First-principles data

[DFT-PBEsol] Ba4SbBiO (No. 107): formation energy from the elements = -1.5 eV atom⁻¹
[r2SCAN+D4] H3SBr (No. 160), uniaxial [1-100] strain of +3%: E_strain = 0.925 meV per atom, stress along the uniaxial loading direction (positive for tension) = 0.681 GPa
[r2SCAN+SOC] Sc2Sn (No. 194), same cell size and shape as Ti2Sn: density of states within about 0.2 eV of the Fermi energy = 1.189 states/eV per atom
[GAM] InGa2Al3As6 (No. 156): computed smallest valence-to-conduction band gap at the same k-point = 0.737 eV
[MACE-MPA-0 (machine-learned potential)] Sr2Cu2TiSe5 (C2/m): formation energy from the elements = -1.2 eV atom⁻¹
[DFT-PBEsol] MgMoN2 (No. 194), under 12 GPa pressure: computed smallest valence-to-conduction band gap at the same k-point = 1.654 eV
[DFT-PBEsol] ZrVW2 (P4/mmm), on the lattice of NbVW2 (remark: without LO-TO splitting): maximum zone-center phonon frequency (no LO-TO splitting) = 324 cm^-1
[DFT (LDA)] InAl3P2Sb2 (No. 115): formation energy from the elements = -0.2 eV atom⁻¹
[DFT-HSE06] ZrMnCoGe (F-43m): lowest optical phonon frequency at Γ (imaginary shown as negative) = 201.5 cm^-1
[r2SCAN+D3(BJ)] TlClBr2 (P1) (remark: doubtful): hole effective mass (harmonic mean over directions) = 1.869 mₑ
[r2SCAN+D3(BJ)] stibnite Sb2S3 (Pnma), +3% biaxial strain in the (001) plane: a-axis lattice constant = 11.80 Å, unit cell dimension b = 3.952 Å, unit-cell parameter c = 10.94 Å, D_calc = 4.422 g/cm³, average nearest-neighbor distance ⟨d_NN⟩ = 2.510 Å, smallest first-neighbour distance of antimony = 2.461 Å; vs measured: Sb2S3 (Pnma): a = 11.311, b = 3.839, c = 11.223 Å (diffraction, on the paper's own axes); unstrained Sb2S3 (stibnite, Pnma): density 4.5 g/cm³ (specific gravity)
[PET-OMat-S (machine-learned potential)] Zr2ZnSi2 (C2/c) (remark: without LO-TO splitting): maximum zone-center phonon frequency (no LO-TO splitting) = 396 cm^-1
[vdW-DF2] K2CaHfS4 (No. 10): average electron effective mass = 0.63 mₑ
[DFT (LDA)] Ba2CaB2SeS5 (Cm) (remark: doubtful: it includes the strain energy of another functional's geometry): formation energy referenced to the C2/m phases of Ba2CaB2S6 and Ba2CaB2Se6 = -2.407 meV per atom
[WC] FeSi-type RuSi (No. 198): V/N = 13 Å^3/atom
[DFT-PBEsol] YSc2GaN4 (No. 160): D_calc = 5.512 g/cm³, average nearest-neighbor distance ⟨d_NN⟩ = 2.233 Å, a-axis lattice constant = 3.212 Å, unit-cell parameter c = 30.81 Å, average Ga-site bond length (6 nearest neighbors) = 2.191 Å
[DFT (LDA)] MgCdZnS3 (R3m): V/N = 22 Å^3/atom
[PET-OMAD-S (machine-learned potential)] K2AuSb (No. 63): V/N = 33 Å^3/atom
[optB88-vdW] BaSrSTe (No. 160): lowest optical phonon frequency at Γ (imaginary shown as negative) = 80.64 cm^-1
[DFT (LDA)] In4GaN2Sb3 (No. 160): V/N = 24 Å^3/atom
[PET-MAD-S 1.6 (machine-learned potential)] VNbMoP3 (No. 146): second-order elastic constant C44 = 170.3 GPa, Voigt-Reuss-Hill Poisson ratio ν_VRH = 0.216, polycrystalline longitudinal elastic wave velocity v_l = 7.450 km/s, aggregate shear-wave velocity V_S = 4.483 km/s, Debye characteristic temperature from elastic data = 604.7 K
[MN15-L] BaMg2In2 (I4/mmm): density of states within about 0.2 eV of the Fermi energy = 0.537 states/eV per atom
[DFT-HSE06] Cu2CdSiTe2S2 (No. 42): computed bandgap = 1.2 eV
[DFT-r2SCAN] stannite Cu2CdSnTe4, uniaxial [001] strain of +1.6%: V/N = 30 Å^3/atom